DFT results

r2SCAN predicts that Nb2WTiO8 (Cmmm) has a unit cell dimension a of 6.781 angstrom, a b-axis lattice constant of 6.882 angstrom, a lattice parameter c of 5.823 angstrom, a density ρ of 6.668 g/cm^3 and a mean nearest-neighbour distance of 1.952 angstrom.

r2SCAN predicts that BaPtZn3 (Pm-3m) has a unit cell dimension a of 4.890 angstrom, a density ρ of 7.506 g/cm^3 and a mean nearest-neighbour distance of 2.648 angstrom.

r2SCAN predicts that Fe5GaIn2 (P4/mmm) (at 10 GPa) has a unit cell dimension a of 6.199 angstrom, a lattice parameter c of 5.620 angstrom, a density ρ of 8.898 g/cm^3, a mean nearest-neighbour distance of 2.549 angstrom, a minimum first-shell distance around Fe of 2.492 angstrom and a maximum distance from Fe to its first-shell neighbors of 3.099 angstrom.

r2SCAN gives Sc4Sb2PSe (P4/mmm) a unit cell dimension a of 5.652 angstrom, a lattice parameter c of 5.659 angstrom, a density ρ of 4.898 g/cm^3 and a mean nearest-neighbour distance of 2.826 angstrom.

r2SCAN predicts that HfTiPt9In (I4/mmm) (at 2 gigapascals) has a unit cell dimension a of 5.617 angstrom, a lattice parameter c of 23.83 angstrom, a density ρ of 18.52 g/cm^3, a mean nearest-neighbour distance of 2.756 angstrom, a minimum first-shell distance around Ti of 2.717 angstrom and a maximum distance from Ti to its first-shell neighbors of 2.824 angstrom.

r2SCAN predicts that Cu2CdSnS3Se (Cm) (Cm order with 67% unlike pairs) has a unit cell dimension a of 7.985 angstrom, a b-axis lattice constant of 7.992 angstrom, a lattice parameter c of 6.789 angstrom, a density ρ of 5.031 g/cm^3 and a mean nearest-neighbour distance of 2.368 angstrom.

r2SCAN gives Cs2NaTiCl6 (Fm-3m) (at 1.5 gigapascals) a unit cell dimension a of 10.22 angstrom, a density ρ of 3.421 g/cm^3, a mean nearest-neighbour distance of 2.683 angstrom, a minimum first-shell distance around Ti of 2.415 angstrom, a maximum distance from Ti to its first-shell neighbors of 2.415 angstrom and a volume strain ε_V of -5.266 %. As measured, Cs2NaTiCl6 (Fm-3m) at ambient pressure has a = 10.394 Å (X-ray powder diffraction).

r2SCAN+D3(BJ) gives C4H12F4O2Se2Sn2 (P-1) (at 2 gigapascals) a unit cell dimension a of 5.404 angstrom, a b-axis lattice constant of 7.388 angstrom, a lattice parameter c of 7.575 angstrom, a density ρ of 3.411 g/cm^3, a mean nearest-neighbour distance of 1.407 angstrom and a minimum first-shell distance around O of 1.714 angstrom.

r2SCAN predicts that hexagonal ZrO (P-62m) (at 5 GPa) has a unit cell dimension a of 5.244 angstrom, a lattice parameter c of 3.174 angstrom, a density ρ of 7.068 g/cm^3, a mean nearest-neighbour distance of 2.172 angstrom, a minimum first-shell distance around Zr of 2.135 angstrom and a maximum distance from Zr to its first-shell neighbors of 2.246 angstrom.

r2SCAN predicts that MnZn6Ga6 (C2/m) has a unit cell dimension a of 10.42 angstrom, a b-axis lattice constant of 7.418 angstrom, a lattice parameter c of 7.124 angstrom, a density ρ of 6.994 g/cm^3, a mean nearest-neighbour distance of 2.657 angstrom and a β angle of the conventional unit cell of 131.7 deg.

r2SCAN gives Ti3IrCu2Al3 (P-62m) (at 12 gigapascals) a unit cell dimension a of 6.121 angstrom, a lattice parameter c of 3.900 angstrom, a density ρ of 7.135 g/cm^3, a mean nearest-neighbour distance of 2.435 angstrom and a mean bond length between the Ti site and its 15 nearest neighbours of 2.896 angstrom.

HSE06 gives MgBi2O4 (C2/m) (at 3 GPa) a unit cell dimension a of 11.08 angstrom, a b-axis lattice constant of 3.246 angstrom, a lattice parameter c of 6.411 angstrom, a density ρ of 8.683 g/cm^3, a mean nearest-neighbour distance of 2.131 angstrom and a minimum first-shell distance around O of 2.026 angstrom.

r2SCAN gives Pd8Sn3 (C2/m) (under uniaxial strain of +4.5% in the [100] direction) a unit cell dimension a of 9.001 angstrom, a b-axis lattice constant of 3.927 angstrom, a lattice parameter c of 10.64 angstrom, a density ρ of 11.15 g/cm^3, a mean nearest-neighbour distance of 2.749 angstrom and a minimum first-shell distance around Pd of 2.722 angstrom.

HSE06+D3 gives C12H4P2Se2 (P-1) (at 2 gigapascals) a unit cell dimension a of 3.791 angstrom, a b-axis lattice constant of 8.229 angstrom, a lattice parameter c of 16.95 angstrom, a density ρ of 2.337 g/cm^3, a mean nearest-neighbour distance of 1.325 angstrom and a minimum first-shell distance around C of 1.077 angstrom.

HSE06 gives AcLaTl2Te3Se (C2/m) (+0.5% biaxial strain in the (001) plane) a unit cell dimension a of 16.28 angstrom, a b-axis lattice constant of 9.391 angstrom, a lattice parameter c of 9.739 angstrom, a density ρ of 6.674 g/cm^3, a mean nearest-neighbour distance of 3.235 angstrom and a minimum first-shell distance around Te of 3.245 angstrom.

PBEsol gives FeCN2 (P-6m2) a unit cell dimension a of 3.041 angstrom, a lattice parameter c of 9.648 angstrom, a density ρ of 4.120 g/cm^3 and a mean nearest-neighbour distance of 1.453 angstrom.

HSE06 predicts that CdZn4S2Se3 (Imm2) (-2% (100) biaxial strain) has a unit cell dimension a of 4.065 angstrom, a b-axis lattice constant of 3.935 angstrom, a lattice parameter c of 27.95 angstrom, a density ρ of 5.013 g/cm^3, a mean nearest-neighbour distance of 2.408 angstrom and a minimum first-shell distance around Se of 2.433 angstrom.

r2SCAN predicts that Ga4Al4AsPSb6 (Cm) has a unit cell dimension a of 29.00 angstrom, a b-axis lattice constant of 4.246 angstrom, a lattice parameter c of 7.352 angstrom, a density ρ of 4.639 g/cm^3, a mean nearest-neighbour distance of 2.564 angstrom and a β angle of the conventional unit cell of 104.7 deg.

r2SCAN predicts that ZrIr6Al (P4/mmm) (under uniaxial strain of -1% in the [001] direction) has a unit cell dimension a of 3.935 angstrom, a lattice parameter c of 7.621 angstrom, a density ρ of 17.90 g/cm^3, a mean nearest-neighbour distance of 2.706 angstrom, a minimum first-shell distance around Ir of 2.681 angstrom and a maximum distance from Ir to its first-shell neighbors of 2.797 angstrom.

r2SCAN gives Ag2SnSSe2 (Cmc21) a unit cell dimension a of 12.66 angstrom, a b-axis lattice constant of 7.346 angstrom, a lattice parameter c of 6.856 angstrom, a density ρ of 5.465 g/cm^3 and a mean nearest-neighbour distance of 2.519 angstrom.

r2SCAN gives AuAgF6 (P312) a unit cell dimension a of 5.098 angstrom, a lattice parameter c of 5.148 angstrom and a density ρ of 6.003 g/cm^3.

r2SCAN predicts that CaSiP2O8 (C2/c) (under uniaxial strain of -3.6% in the [001] direction) has a unit cell dimension a of 15.37 angstrom, a b-axis lattice constant of 5.013 angstrom, a lattice parameter c of 7.419 angstrom, a density ρ of 3.318 g/cm^3, a mean nearest-neighbour distance of 1.611 angstrom and a minimum first-shell distance around P of 1.501 angstrom.

r2SCAN+D3(BJ) predicts that Au2GeSe3 (Cmc21) (+1.5% (100) biaxial strain) has a unit cell dimension a of 11.49 angstrom, a b-axis lattice constant of 8.358 angstrom, a lattice parameter c of 6.449 angstrom, a density ρ of 7.542 g/cm^3, a mean nearest-neighbour distance of 2.394 angstrom and a minimum first-shell distance around Au of 2.436 angstrom.

r2SCAN predicts that Ag2Al (Immm) has a unit cell dimension a of 2.932 angstrom, a b-axis lattice constant of 3.823 angstrom, a lattice parameter c of 8.763 angstrom, a density ρ of 8.205 g/cm^3 and a mean nearest-neighbour distance of 2.791 angstrom. In the lab, Ag2Al (Mg type (hP2), P63/mmc) shows a density of 8.12 g/cm³.

r2SCAN+rVV10 predicts that Ti4PtS10 (C2/m) (+2% (001) biaxial strain) has a unit cell dimension a of 29.85 angstrom, a b-axis lattice constant of 3.518 angstrom, a lattice parameter c of 5.652 angstrom, a density ρ of 3.957 g/cm^3, a mean nearest-neighbour distance of 2.413 angstrom and a minimum first-shell distance around Ti of 2.410 angstrom.

r2SCAN gives BaNb5O8 (P4/m) (+0.75% biaxial strain in the (001) plane) a unit cell dimension a of 6.672 angstrom, a lattice parameter c of 4.110 angstrom, a density ρ of 6.623 g/cm^3, a mean nearest-neighbour distance of 2.135 angstrom, a minimum first-shell distance around O of 2.058 angstrom and a maximum distance from O to its first-shell neighbors of 2.180 angstrom.

r2SCAN predicts that MoWSb3 (Cm) (at 1 gigapascals) has a unit cell dimension a of 14.57 angstrom, a b-axis lattice constant of 3.399 angstrom, a lattice parameter c of 10.47 angstrom, a density ρ of 10.13 g/cm^3, a mean nearest-neighbour distance of 2.719 angstrom and a minimum first-shell distance around W of 2.692 angstrom.

r2SCAN gives W2CoAl3 (R-3m) a unit cell dimension a of 4.981 angstrom, a lattice parameter c of 11.34 angstrom, a density ρ of 10.38 g/cm^3, a mean nearest-neighbour distance of 2.483 angstrom, a minimum first-shell distance around W of 2.701 angstrom and a maximum distance from W to its first-shell neighbors of 3.071 angstrom.

r2SCAN gives HgInGa4Se8 (P-42m) (+0.5% biaxial strain in the (001) plane) a unit cell dimension a of 5.656 angstrom, a lattice parameter c of 11.73 angstrom, a density ρ of 5.427 g/cm^3, a mean nearest-neighbour distance of 2.492 angstrom, a minimum first-shell distance around Se of 2.450 angstrom and a maximum distance from Se to its first-shell neighbors of 2.680 angstrom.

r2SCAN+rVV10 predicts that Nb2MoSe4Te2 (P3m1) (-1% uniaxial strain along [1-100]) has a unit cell dimension a of 3.464 angstrom, a lattice parameter c of 20.66 angstrom, a density ρ of 6.552 g/cm^3, a mean nearest-neighbour distance of 2.635 angstrom, a minimum first-shell distance around Mo of 2.707 angstrom and a maximum distance from Mo to its first-shell neighbors of 2.717 angstrom.

r2SCAN predicts that Hf6NiGa2 (P-62m) has a unit cell dimension a of 7.698 angstrom, a lattice parameter c of 3.345 angstrom, a density ρ of 12.28 g/cm^3 and a mean nearest-neighbour distance of 2.740 angstrom.

PBEsol gives K3MgZn2As3O12 (C2) a unit cell dimension a of 17.66 angstrom, a b-axis lattice constant of 7.763 angstrom, a lattice parameter c of 5.587 angstrom, a density ρ of 3.150 g/cm^3, a mean nearest-neighbour distance of 1.880 angstrom and a β angle of the conventional unit cell of 108.4 deg.